DFT results

monoclinic ordered Zr0.8Ti0.2N (C2/m) (+1.5% (001) biaxial strain) was studied in GGA-PBE, where its theoretical band gap equals 0.00 eV.

monoclinic ScYN2 (C2/m) (same cell size and shape as ScInN2) was studied in vdW-DF, where its theoretical band gap equals 0.00 eV.

In experiments on In0.4Ga0.6P (alloy, F-43m), the band gap is 1.85 eV (approximate, 30-35 nm film made by In ion implantation into GaP(111) and annealing). Within GGA-PBEsol, rhombohedral ordered In0.4Ga0.6P (R3m) (-0.75% (0001) biaxial strain) is found to have a theoretical band gap of 0.84 eV.

orthorhombic Si2GeO6 (C222) (-1% (010) biaxial strain) was studied in HSE06@PBE, where its theoretical band gap equals 6.69 eV.

rhombohedral ordered Sn0.5Ge2.5N4 (R-3m) was studied in HSE06@PBE, where its theoretical band gap equals 2.17 eV.

TiMoS4 (P2/m) (on the lattice of WMoS4) was studied in DFT-LDA, where its theoretical band gap equals 0.00 eV.

2H-Ge (+0.8% axial strain in the [11-20] direction) was studied in HSE06 hybrid DFT, where its theoretical band gap equals 0.18 eV.

A sheet of GeSnS2Se2 (-1.2% uniaxial strain along a shortest lattice vector) was studied in HSEsol, where its theoretical band gap equals 0.99 eV.

tetragonal TiNbCuRuAl4 (P-4m2) (+3% axial strain in the [100] direction) was studied in GGA-PBE, where its theoretical band gap equals 0.00 eV.

Mg2C (Fm-3m) was studied in WC, where its theoretical band gap equals 0.71 eV.

When BiSeBr (Pnma) is measured, the optical gap is 1.54 eV (light polarised E perpendicular to c). orthorhombic BiSeBr (Pnma) was studied in GGA-PBEsol, where its theoretical band gap equals 1.42 eV.

Within DFT-LDA, MoReS3Se (P3m1) is found to have a theoretical band gap of 0.00 eV.

Within r2SCAN meta-GGA, tetragonal GeCS4 (I-4) is found to have a theoretical band gap of 2.18 eV.

Within GGA-PBEsol, monoclinic Ta2Ti2CN3 (Cm) is found to have a theoretical band gap of 0.00 eV.

monoclinic CdSnSi2O6 (C2/c) (+1.2% (001) biaxial strain) was studied in r2SCAN meta-GGA, where its theoretical band gap equals 3.31 eV.

Within GW (G0W0@PBE), tetragonal ordered Hf0.25Zr0.75O2 (P-4m2) is found to have a theoretical band gap of 5.69 eV.

As measured, unstrained SiO2 (amorphous) has a band gap of 9.3 eV (photoconductivity). orthorhombic tridymite (SiO2) (C2221) (+3% axial strain in the [010] direction) was studied in r2SCAN meta-GGA, where its theoretical band gap equals 6.26 eV.

Measurements on Al0.25Ga0.75N (alloy, P63mc) find a band gap of 3.95 eV (film, 106 nm, 300 K, spectroscopic ellipsometry). trigonal ordered Al0.25Ga0.75N (P3m1) (-2.25% axial strain in the [11-20] direction) was studied in GW (G0W0@PBE), where its theoretical band gap equals 3.52 eV.

In experiments on MgTe (phase not stated), the band gap is 3.5 eV (approximate). MgTe (Fm-3m) (started as P3221) was studied in HSE06@PBE, where its theoretical band gap equals 1.06 eV.

rhombohedral GeSi6C7 (R3m) was studied in GGA-PBEsol, where its theoretical band gap equals 1.59 eV.

Within GW (G0W0@PBE), sinoite (Si2N2O) is found to have a theoretical band gap of 6.96 eV.

Within r2SCAN meta-GGA, tetragonal Sc2Au2Sn (P4/mbm) (same cell size and shape as Sc2Ni2Sn) is found to have a theoretical band gap of 0.00 eV.

Within HSEsol, triclinic ordered Ta0.25Nb0.75P (P1) (C2 configuration) is found to have a theoretical band gap of 0.00 eV.

In the lab, ZnO (hexagonal, P63mc) shows a band gap of 3.3 eV. Within WC, BCT-ZnO is found to have a theoretical band gap of 0.92 eV.